Computed values

compound	symmetry	case	lab value	method	remark	result
PbSrZr2O6	P4/mmm	-	-	GGA-PBEsol	doubtful: it includes the strain energy of another functional's geometry	energy of formation -2.9 eV per atom
BaAl2ZrO6	P4/mmm	-	-	r2SCAN meta-GGA	-	density 6.008 g/cm³; mean distance to the nearest neighbour 1.998 Å; lattice constant a 3.744 Å; lattice constant c 7.462 Å; mean distance from the Zr site to its 12 nearest neighbours 2.519 Å
willemite-II Si3N4	I-43d	under 20 GPa	Si3N4 (amorphous) at ambient pressure: band gap 5.0 eV (approximate value)	vdW-DF	-	computed band gap 4.4 eV
Y2Sc3N5	C2/m	-	-	rVV10	doubtful: so small a gap may close between the k-points	computed band gap 0.0 eV
ordered GaTe0.5Se0.5	-	two-dimensional structure, uniaxial strain of +4.5% parallel to the shortest primitive vector	-	HSE06 hybrid DFT	doubtful	ionization potential 6.1 eV
Ba3Pb2O7	Fmmm	on the lattice of Ba3Ti2O7	-	GGA-PBEsol	-	mean electron mass 0.34 electron masses
CuTaO3	Cmcm	-	-	GGA-PBE	-	lowest optical phonon at the zone centre (negative if imaginary) 45.37 cm⁻¹
Sc6FeSb2	P-62m	(0001) biaxial strain, ε = -1%	-	GGA-PBEsol	-	density of states within about 0.2 eV of the Fermi level 0.947 states/eV per atom; energy relative to the unstrained cell 2.005 meV/atom; mean in-plane stress, positive in tension -1.537 GPa
fcc In	-	-	In (A6, I4/mmm): density 7.31 g/cm³ (298 K)	GGA-PBE	-	density 6.947 g/cm³; mean distance to the nearest neighbour 3.386 Å; lattice constant a 4.788 Å; mean distance from the In site to its 12 nearest neighbours 3.386 Å
ZrSiC2	P3m1	-	-	DFT-LDA	-	volume 13 Å³ per atom
YCoO3	Pnma	-	-	HSE03	-	computed smallest direct gap 2.905 eV
CrMoC	P3m1	keeping the HfMoC lattice	-	WC	-	net moment 0.4 μB per atom
wurtzite InSb	P63mc	-0.75% uniaxial strain along [1-100]	-	PET-OMAD-S (machine-learned potential)	-	lowest optical phonon at the zone centre (negative if imaginary) 31.75 cm⁻¹
Hg2SO4	P2/c	(001) biaxial strain, ε = -3%	-	rev-vdW-DF2	-	computed smallest direct gap 2.623 eV
CuPtNiGa	F-43m	-	-	GGA-PBE	-	energy of formation -0.3 eV per atom
α-cristobalite SiO2	-	-2% [001] uniaxial strain	unstrained SiO2 (P41212): volume 14.35 Å³/atom (diffraction)	SevenNet-l3i5 (machine-learned potential)	-	volume 15 Å³ per atom
GdMn2Sb2	P-3m1	-	-	GGA-PBE	-	density of states at the Fermi level 1.730 states/eV per atom; spin polarisation near the Fermi level -75.25 %; largest spin moment on one atom 6.797 μB
ordered Sn0.5Ge0.5S0.25Se0.25Te0.5	Pm	-	-	rev-vdW-DF2	-	computed band gap 0.3 eV
WGa4	Immm	-	-	MACE-MPA-0 (machine-learned potential)	doubtful: it relaxed to a cell whose proportions differ from the given one's by over 8%	volume 17 Å³ per atom
Cs2MnNiI6	P-3m1	-1.2% [1-100] uniaxial strain	-	GGA-PBE	-	mean transverse strain 0.275 %
α-LiGaO2	R-3m	+2.4% [11-20] uniaxial strain	unstrained LiGaO2 (Pna21): volume 10.75 Å³/atom (diffraction)	r2SCAN meta-GGA	-	volume 9 Å³ per atom
filled skutterudite LaFe4P12	-	-	-	RPBE	doubtful	density of states within about 0.4 eV of the Fermi level 0.293 states/eV per atom
CoMnP	P-62m	input structure: Amm2 (No. 38)	-	GGA-PBE	-	density of states within about 0.2 eV of the Fermi level 0.588 states/eV per atom; spin polarisation near the Fermi level -18.15 %; largest spin moment on one atom 2.537 μB
VTaTiC3	P3m1	-	-	PET-OMat-S (machine-learned potential)	-	elastic constant C44 203.9 GPa; Poisson's ratio (Hill average) 0.225; longitudinal speed of sound in a polycrystal 7.795 km/s; transverse speed of sound in a polycrystal 4.644 km/s; elastic Debye temperature 706.5 K
ordered Ga0.5Al0.5P0.5Sb0.5	Pmm2	(010) biaxial strain, ε = -2%	-	PBE0	-	computed band gap 1.7 eV
ordered Nb0.8Ta0.2N	P-6m2	-1% [0001] uniaxial strain	-	GGA-PBEsol	-	mean transverse strain 0.184 %
BaHfS3	P63/mmc	-	-	r2SCAN meta-GGA	-	mean electron mass 0.23 electron masses
SrSc2ZrO6	I-42m	-	-	SevenNet-l3i5 (machine-learned potential)	-	lowest optical phonon at the zone centre (negative if imaginary) -248.5 cm⁻¹
TiGeO4	P21/c	-3% [100] uniaxial strain	-	rev-vdW-DF2	-	computed smallest direct gap 1.513 eV
cotunnite (PbCl2)	-	-0.8% [100] uniaxial strain	PbCl2 (Pnma): band gap 4.86 eV (probably a direct gap, at an unstated temperature, from optical spectra, on microcrystals embedded in NaCl)	HSE06@PBE	-	computed smallest direct gap 5.002 eV
YTaO4	P-4m2	-	-	r2SCAN+D3(BJ)	doubtful	hole mass (harmonic mean over directions) 1.373 m_e
AgLi2F3	Immm	under 4.5 GPa	-	PBE0@PBE	-	computed band gap 4.2 eV